Task: estimate the learned potential, on a structure that it relaxed and DFT didn't result for the Er1 Ni1 Sb2 (001) surface (space group P4/nmm).
Answer: MLIP adsorption energy E_ads of H at the MLIP-relaxed geometry 0.26 eV, MLIP adsorption energy of CH3 (MLIP-relaxed structure) 0.61 eV and hydrogen adsorption energy minus CH3 adsorption energy, relaxed and evaluated with a machine-learning interatomic potential -0.35 eV

Q: What does our DFT code (LDA) give for the germanium (111) surface strained by +2.5% with phosphorus on two-thirds of its sites and chlorine on the rest (remark: counted from the hydrogen-terminated face)?
A: The induced surface stress Δσ_s is 2.23 N/m.

Q: What does our DFT code (PBEsol) give for GaAs: GaAs with 1 B and 2 H added, and 1 Ga removed, in charge state −2, structure 8bfb3e?
A: The energy relative to the initial configuration is 0.61 eV.

Q: What does DFT (PBEsol) give for Os1 Zn4 (space group P-3m1)?
A: The cell volume per atom is 13.8 A^3/atom.

Task: estimate the r2SCAN+rVV10 result for Sc6Pt8F3 (space group Pm-3m).
Answer: cell volume per atom 43.0 A^3/atom

Task: estimate the r2SCAN meta-GGA result for Al4 Pa1 (space group Cmmm).
Answer: formation energy per atom -0.13 eV per atom

Q: What does VASP (PBEsol with hybrid band edges) give for SnSe:Ag ([Ag] = 10^19.3 cm⁻³, growth temperature 300 °C, anion share 1) (remark: in holes, at the solubility limit)?
A: The base-10 logarithm of the doping limit per cm³ is 18.20.

Q: What does HSE06 hybrid DFT give for Br2 Ga2 O5 Ra3 (space group I4/mmm)?
A: The calculated minimum direct band gap is 2.35 eV.

Q: What does r2SCAN meta-GGA give for ScMg2 (space group P63/mmc)?
A: The total magnetic moment per atom is 0.17 μB per atom.

Q: What does r2SCAN meta-GGA give for Ga10 Lu5 O24 Sc1 (space group C2)?
A: The D_calc is 7.36 g cm⁻³, the energy relative to the most stable decomposition products is 53 meV/atom and the E_coh per atom is 5.79 eV per atom.

Task: estimate the r2SCAN meta-GGA result for Ba1 Cu2 S2 (space group P42/m).
Answer: D_calc 4.38 g cm⁻³ and E_coh per atom 4.23 eV per atom

Task: estimate the r2SCAN+rVV10 result for La1 P3 Zn3 (space group Pnma).
Answer: D_calc 5.26 g cm⁻³, energy relative to the most stable decomposition products -53 meV/atom and E_coh per atom 3.60 eV per atom

Q: What does HSE (33% exact exchange) defect energies in mass action give for GaSb:Zn ([Zn] = 10^19.95 cm⁻³, growth temperature 700 °C, anion share 1) (remark: in holes, at the solubility limit)?
A: The base-10 logarithm of the doping limit per cm³ is 20.47.

Task: estimate the a hybrid's calculation of manganese's light (HSE06 ΔSCF on r2SCAN+U's structure, scaled to measurement) result for CsCaPO4 (space group P31c).
Answer: Mn²⁺ emission energy 2.47 eV

Task: estimate the r2SCAN+rVV10 result for CsPd4Sb4 (space group P2/m).
Answer: formation energy per atom -0.33 eV per atom

Task: estimate the DD-r2SCANH with spin-orbit coupling result for K2MoO4 (space group C2/m).
Answer: lowest direct band-to-band transition energy minus band gap in DD-r2SCANH 0.15 eV